DFT results

Within RPA@r2SCAN, rocksalt scandium phosphide is found to have an energy relative to the NiAs type structure of -95.64 meV/atom.
C<sub>20</sub>H<sub>20</sub>F<sub>6</sub>O<sub>4</sub>PS<sub>12</sub> (P-1) (-1.5% uniaxial strain along [010]) was studied in r2SCAN+D3(BJ), where its volume equals 12 Å³/atom. In experiments on unstrained C20H20F6O4PS12 (P-1), the volume is 12.20 Å³/atom (293 K, diffraction).
Within DFT-PBEsol, SrMg<sub>2</sub>O<sub>3</sub> (Immm) is found to have a computed band gap of 3.3 eV.
CTe<sub>2</sub> (carbon ditelluride) (P4<sub>2</sub>/mnm) was studied in r2SCAN+rVV10, where its volume equals 36 Å³/atom.
Within DFT-PBEsol, AuCuZn4 (C2/m) is found to have a density of states within about 0.2 eV of the Fermi level of 0.208 states/eV per atom.
Within WC, Zr<sub>4</sub>C<sub>2</sub>SbS (P-6m2) (remark: doubtful: it includes the strain energy of another functional's geometry) is found to have a formation energy of -1.2 eV/atom.
In<sub>2</sub>Si<sub>5</sub> (R-3m) was studied in DFT-PBEsol, where its lattice constant a equals 4.267 Å, its lattice constant c equals 25.32 Å, its density equals 4.618 g/cm³ and its mean distance to the nearest neighbour equals 2.683 Å.
Within hybrid DFT (HSE06), Ge<sub>3</sub>Ga<sub>2</sub>Se<sub>3</sub>Te<sub>3</sub> (R3m) (remark: doubtful: it includes the strain energy of another functional's geometry) is found to have a formation energy of -0.2 eV/atom.
Hf<sub>4</sub>Pt<sub>4</sub>TlInSb<sub>2</sub> (I-4) was studied in r2SCAN+rVV10, where its computed smallest direct gap equals 0.958 eV.
VHg<sub>2</sub> (I4/mmm) was studied in DFT-PBEsol, where its density of states within about 0.4 eV of the Fermi level equals 0.783 states/eV per atom and its largest spin moment on one atom equals 0.285 μB.
TiMoTaC<sub>3</sub> (P3m1) (-1% uniaxial strain along [0001]) was studied in rSCAN, where its density of states within about 0.2 eV of the Fermi level equals 0.390 states/eV per atom.
Li<sub>2</sub>Lu<sub>2</sub>Pd<sub>2</sub>PbSi (R3m) was studied in DFT (r2SCAN), where its density equals 9.688 g/cm³, its mean distance to the nearest neighbour equals 2.718 Å, its lattice constant a equals 4.611 Å, its lattice constant c equals 22.68 Å and its mean distance from the Pb site to its 8 nearest neighbours equals 2.878 Å.